DFT results

Compound  Space group  Case  experimental value  Method  Remark  Result
Fe2GeO4  Fd-3m  -  volume 10.63 Å³/atom (diffraction)  DFT (PBEsol)  -  average volume per atom 10 A^3/atom
K2CuGa3Se6  C2/c  on the r2SCAN+rVV10 structure  -  PBEsol-1/2  -  theoretical energy band gap 2.4 eV
pyrochlore KOs2O6  -  -  volume 14.25 Å³/atom (diffraction)  BEEF-vdW  -  average volume per atom 15 A^3/atom
chalcopyrite copper indium ditelluride  -  -  Young's modulus 64 GPa (chalcopyrite, ultrasound), Poisson's ratio 0.313  DFT (r2SCAN)  -  aggregate shear modulus 21.9 GPa; aggregate Young's modulus 57.1 GPa; Poisson's ratio (polycrystalline average) 0.306; elastic constant C11 67.5 GPa; elastic constant C12 40.5 GPa; elastic constant C13 39.8 GPa
normal spinel magnesium aluminum oxide  -  -  -  AM05  -  theoretical min. direct gap 5.31 eV
alpha-zirconium tungstate  -  -  bulk modulus 72.5 GPa (cubic)  r2SCAN+D4  -  B_0 100 GPa
h-holmium manganite  -  -  volume 12.43 Å³/atom (diffraction)  SCAN  -  average volume per atom 12 A^3/atom
Ba3InS4Cl  I4/mcm, no. 140  -  -  r2SCAN0  -  theoretical energy band gap 4.9 eV
nickel sulphate  Cmcm, no. 63  -  volume 10.68 Å³/atom (diffraction)  HSE06+D3  D3 may have made this false  average volume per atom 11 A^3/atom
Cr2O3  R-3c  -  -  optB86b-vdW  without LO-TO splitting  highest phonon wavenumber at q = 0 (without LO–TO splitting) 634 cm^-1
dilithium tetraborate  I41cd, no. 110  -  refractive index 1.5556 (single crystal, at 546.07 nm, along c, 298 K), size of the birefringence 0.055 (at 1014 nm)  PBE0  of the electrons alone, at long wavelengths  refractive index n 1.55; birefringence 0.0518
rock-salt RbCl  Fm-3m  -  a = 6.59 Å (293 K, X-ray back-reflection)  hybrid DFT (HSE06)  -  unit-cell parameter a 6.659 Å
lorándite TlAsS2  -  -  -  OFR2  -  ΔH_f -0.3 eV atom⁻¹
cotunnite-type calcium dihydride  Pnma, no. 62  -  a = 5.97, b = 3.602, c = 6.834 Å (150 K, diffraction, on the paper's own axes)  DFT (LDA)  -  unit-cell parameter a 5.718 Å; cell length b 3.481 Å; cell length c 6.599 Å
KAg11V4O16  Pbca, no. 61  structure from r2SCAN relaxation  -  r2SCAN with spin-orbit coupling  -  theoretical min. direct gap 1.16 eV
Ni3S4  Fd-3m  -  -  revTPSS  -  m_spin(Ni) 0.00 μB
Cu2MnAl Heusler alloy  Fm-3m  -  a = 5.96 Å (bcc, 298 K)  AM05  -  unit-cell parameter a 5.844 Å
niobium triselenide  P21/m, no. 11  -  -  revTPSS  -  B_0 28 GPa
CsGdHgSe3  Cmcm, no. 63  -  -  DFT (LDA)  -  ΔH_f -1.3 eV atom⁻¹
perite (PbBiO2Cl)  -  structure from r2SCAN relaxation  optical gap 2.45 eV (at an unstated temperature, by diffuse reflectance, on a powder)  G0W0@r2SCAN  -  theoretical energy band gap 3.5 eV
zincblende indium(III) antimonide  -  -  C44 30.2 GPa (ZnS type, single crystal, adiabatic)  revPBE+D3  -  elastic constant C33 59.5 GPa; elastic constant C44 26.6 GPa; elastic constant C66 26.6 GPa
RuO2  Pa-3  -  RuO2 (P42/mnm): volume 10.46 Å³/atom (diffraction)  r2SCAN0  -  average volume per atom 9 A^3/atom
rutile CrO2  P42/mnm  -  -  r2SCAN+D3  -  m_spin(Cr) 1.82 μB
layered perovskite lanthanum dititanate  P21, no. 4  -  a = 7.81, b = 5.55, c = 13.02 Å (X-ray diffraction, on the paper's own axes)  r2SCAN+rVV10  -  unit-cell parameter a 7.782 Å; cell length b 5.540 Å; cell length c 12.992 Å; crystallographic angle β 98.63 deg
rock-salt LaTe  Fm-3m  -  -  r2SCAN+rVV10  -  aggregate shear modulus 24.0 GPa; aggregate Young's modulus 63.7 GPa; Poisson's ratio (polycrystalline average) 0.326; elastic constant C11 155 GPa; elastic constant C12 13.8 GPa; elastic constant C13 13.8 GPa
linnaeite (cobalt(II,III) sulfide)  -  -  -  PBE0  -  theoretical min. direct gap 2.99 eV
K2Ce(PO4)2  I41/amd, no. 141  -  -  B3LYP  -  ΔH_f -2.8 eV atom⁻¹
rocksalt barium monotelluride  Fm-3m, no. 225  -  -  HSE06+D3  -  theoretical min. direct gap 2.60 eV
Cs2ZnGe3Se8  P212121, no. 19  -  a = 7.576, b = 12.619, c = 17.654 Å (293 K, diffraction, on the paper's own axes)  r2SCAN+rVV10  -  unit-cell parameter a 7.578 Å; cell length b 12.493 Å; cell length c 17.674 Å
CaIrO3  Cmcm  -  -  BLYP  -  ΔH_f -1.8 eV atom⁻¹
chalcopyrite zinc tin diphosphide  -  -  formation enthalpy -86.6 kJ/mol  r2SCAN+D4  -  ΔH_f -0.3 eV atom⁻¹
CeIr2  Fd-3m  -  -  r2SCAN+D4  -  average volume per atom 18 A^3/atom